| Crystal | Symmetry | experimental value | Functional | K0 [GPa] |
|---|---|---|---|---|
| Cs4Mn3Cl10 | I4/mmm | - | r2SCAN+U+rVV10 | 30 |
| GeIrSe | P21/c | - | r2SCAN meta-GGA | 145 |
| BS | R3m | BS (rhombohedral r-BS, R-3m): bulk modulus = 42.2 GPa (powder, 300 K, synchrotron X-ray diffraction in diamond anvil cell) | r2SCAN+rVV10 | 61 |
| Sr2Ru3O10 | P-1 | - | r2SCAN meta-GGA | 76 |
| TiMnGa2 | P4/mmm | - | r2SCAN meta-GGA | 105 |
| Rh2AuGa2 | P4/mbm | - | r2SCAN meta-GGA | 182 |
| TiZn | Pmma | - | r2SCAN meta-GGA | 113 |
| Ti2Ni2IrPdAl2 | P-4m2 | - | r2SCAN meta-GGA | 190 |
| ScZr3Sn2C2 | P3m1 | - | r2SCAN meta-GGA | 127 |
| orthorhombic Ca2Ge | - | - | r2SCAN meta-GGA | 38 |
| MgIr2Ga | P4/mmm | - | r2SCAN meta-GGA | 208 |
| W3MoSe8 | P-6m2 | - | r2SCAN+rVV10 | 52 |